Task: estimate the DFT-PBE result for face-centered cubic Pt.
Answer: elastic stiffness c44 63.70 GPa, Poisson's ratio (Hill) 0.398, polycrystalline P-wave velocity 3.950 km s⁻¹, aggregate shear-wave velocity V$_{S}$ 1.627 km s⁻¹ and Debye temperature derived from elastic moduli 219.3 K
Experimentally, Pt (Fm-3m) has a C44 of 73.4 GPa (single crystal, 300 K, inelastic X-ray scattering), a Poisson's ratio of 0.39 (298 K), a longitudinal speed of sound of 4080 m/s (fcc, 293 K), a transverse speed of sound of 1730 m/s (293 K) and a Debye temperature of 225 K (average value).